First-principles data

We ran MACE-MPA-0 (machine-learned potential) on SrZn2O3 (space group Immm, #71) and found that its lowest optical-branch frequency at the BZ center (negative for an imaginary mode) is 86.96 1/cm.
Experiment gives Pt3Zn (Pm-3m) a volume of 14.75 Å³/atom (diffraction). When Pt3Zn (space group Cmmm, #65) is calculated with r2SCAN-L, the cell volume per atom is 15 Å^3/atom.
We ran DFT (PBEsol) on MoCo (space group P4/mmm, #123) ((001) in-plane biaxial strain of +1%) and found that its near-Fermi-level density of states (DOS, window half-width ≈ 0.2 eV) is 0.698 states/eV per atom, its average vF is 4.861 10⁵ m/s, its strain energy is 3.593 meV/atom and its half-trace of the in-plane stress tensor (compression negative) is 4.723 GPa.
We ran DFT (PBEsol) on TaZnAl2 (space group I-4m2, #119) and found that its bulk modulus B is 136 GPa.
We ran PET-OMAD-S (machine-learned potential) on Ba2NF (space group R-3m, #166) (remark: without LO-TO splitting) and found that its top zone-centre optical mode is 357 1/cm.
We ran BLYP on Cr8Al3B (space group P422) (remark: doubtful: it includes the strain energy of another functional's geometry) and found that its formation energy from the elements is 0.2 eV atom⁻¹.
When Ca2LaTaO6 (space group C2/m) is calculated with DFT (PBEsol) (remark: without LO-TO splitting), the top zone-centre optical mode is 762 1/cm.
We ran DFT (PBEsol) on MgSnCu4 (space group F-43m, #216) and found that its near-Fermi-level density of states (DOS, window half-width ≈ 0.2 eV) is 0.149 states/eV per atom, its unscreened plasma energy averaged over polarisation directions is 4.336 eV and its ⟨ρλ⟩ (orientational average) is 22.03 10⁻¹⁶ Ω m².
When W3Ru (space group Pm-3m, #221) is calculated with RPA@r2SCAN, the formation energy from the elements is 0.3 eV atom⁻¹.
We ran hybrid DFT (HSE06) on Fr4ZnP2 (space group R-3m, #166) and found that its lowest optical-branch frequency at the BZ center (negative for an imaginary mode) is 27.52 1/cm.
We ran SevenNet-0 (machine-learned potential) on MnCo4Ga3 (space group R-3m, #166) ((0001) in-plane biaxial strain of -3.6%) (remark: without LO-TO splitting) and found that its top zone-centre optical mode is 258 1/cm.
We ran vdW-DF3-opt1 on HfZrSnS6 (space group R3, #146) and found that its cell volume per atom is 22 Å^3/atom.
When L21 TiPd2Sn is calculated with TPSS, the cell volume per atom is 17 Å^3/atom.
When In3P2As (space group P-3m1) (+0.5% uniaxial strain along [0001]) is calculated with DFT (r2SCAN), the cell volume per atom is 22 Å^3/atom.
We ran PET-MAD-S 1.6 (machine-learned potential) on SrAgSi3 (space group I4mm, #107) ((110) in-plane biaxial strain of +1.2%) and found that its cell volume per atom is 20 Å^3/atom.
We ran PET-OMat-S (machine-learned potential) on MnPb (space group P213, #198) and found that its cell volume per atom is 21 Å^3/atom.